crystal; symmetry; system; method; remark; result; lab value
tetragonal ordered Nb0.5Ta0.5W; P4/mmm; -; SevenNet-0 (machine-learned potential); without LO-TO splitting; highest zone-center phonon 173 cm-1; -
Ba2ZrTiO6; Pmm2; -; DFT-PBEsol; -; "lattice constant a 4.102 Å; lattice constant b 8.110 Å; lattice constant c 4.162 Å; density 6.114 g/cm³; mean distance to the nearest neighbour 2.139 Å; shortest distance from Ti to its first shell of neighbours 1.823 Å"; -
3C-silicon carbide; F-43m; -; rVV10; -; volume 11 Å³/atom; volume = 10.35 Å³/atom (diffraction)
rhombohedral Ge2Pb3C3Sn2; R3m; -; DFT (LDA); -; formation energy 1.0 eV/atom; -
rhombohedral NiPt2CoSi2; R3m; 10 GPa; DFT-r2SCAN; -; density of states within about 0.2 eV of the Fermi level 0.295 states/eV per atom; -
monoclinic ordered AlAs0.6Sb0.4; C2; -; PET-OMAD-S+D3(BJ) (machine-learned potential); -; formation energy -0.2 eV/atom; -
trigonal WTa2C3; P-3m1; -; DFT-PBE; -; formation energy -0.4 eV/atom; -
tetragonal ordered Cd0.5Hg0.5Te; P-4m2; -; DFT-PBEsol; without LO-TO splitting; highest zone-center phonon 147 cm-1; -